Simulation summary

With GGA-PBE, we obtain for Na2BiSbO4(100) surface (No. 5) (11.8 Å slab) a surface energy of 0.40 J/m2.
With r²SCAN, we obtain for the neutral silicon vacancy in Ge5Si (No. 164) (36 atoms/cell) (remark: doubtful) a net spin moment of the cell of 0.375 μB and a largest spin moment on one atom of 0.059 μB.
With GGA-PBE, we obtain for α-quartz silica(0001) surface (No. 152) (11.0 Å slab) a mean distance to the nearest neighbour of 1.603 Å, a distance between the film's outermost nuclei of 10.27 Å and a shortest distance between two atoms of 1.527 Å.
Calculations on ordered Zr0.5Ti0.5C(010) surface (No. 59) (7.2 Å slab) with LDA (remark: doubtful: it includes the strain energy of another functional's geometry) yield a surface energy of 2.75 J/m2.
Calculations on the neutral gallium vacancy in Zr4GaAlC2 (No. 187) (32-atom supercell, referenced to the pure elements) with GGA-PBE yield a defect formation energy of 2.44 eV.
Calculations on a neutral Cu interstitial in InGa2As3 (P3m1) (24-atom cell, from the pure elements) with GGA-PBE (remark: doubtful) yield a defect formation energy of 1.36 eV.
Calculations on a neutral Zn vacancy (site 2 of 5) in MgZn5O6 (P3m1) (36-atom cell) with GGA-PBEsol yield a mean outward shift of the defect site's first shell of neighbours of 0.315 Å and a largest shift of a host atom of 0.492 Å.
Calculations on a 2D sheet of 4H(b)-tantalum diselenide (2 ML) with PBE+D3(BJ) yield a mean distance to the nearest neighbour of 2.596 Å, a height between the outermost atoms of 9.486 Å and a mean spacing of the layers of 6.133 Å.
Calculations on indium incorporated on the tin sublattice in Cu3Sn (No. 194) (1 out of 6) with GGA-PBE yield a density of states within about 0.4 eV of the Fermi level of 0.280 states/eV per atom.
With rigid-ion Morse (force field), we obtain for BaCaCu4O4 (I-4m2) (remark: doubtful: it relaxed to a cell whose proportions differ from the given one's by over 8%) a volume of 13.8 Å³/atom.
Calculations on bismuth incorporated on the tungsten sublattice in WMoS2Se2 (No. 164) (1 out of 6) with PBE+D3(BJ) (remark: doubtful) yield a net spin moment of the cell of 0.270 μB and a largest spin moment on one atom of 0.058 μB.
Calculations on Na3TlTe3 (Pm-3m) with GGA-PBEsol yield a volume of 34.3 Å³/atom.
With r²SCAN, we obtain for a neutral Ge vacancy in GeSi7 (I-42m) (32-atom cell, Ge-rich) a defect formation energy of 3.80 eV.
With PBE+D3, we obtain for germanium incorporated on the aluminum sublattice (next to 1 As and 3 Sb) in Al3Sb2As (No. 156) (1 out of 12) (remark: doubtful: the moment doesn't fit the electron count, so bands are partly filled on this k-mesh) a net spin moment of the cell of 0.552 μB and a largest spin moment on one atom of 0.104 μB.
Calculations on wurtzite zinc oxide with GGA-PBE yield a volume of 12.4 Å³/atom. Experimentally, it has a volume of 11.90 Å³/atom (298 K, diffraction).
Calculations on zinc incorporated on the aluminum sublattice (site 2 of 2) in Sc4Al3N7 (No. 166) (Zn doping level: 11.1%) with GGA-PBEsol (remark: doubtful) yield a net spin moment of the cell of 0.129 μB and a largest spin moment on one atom of 0.010 μB.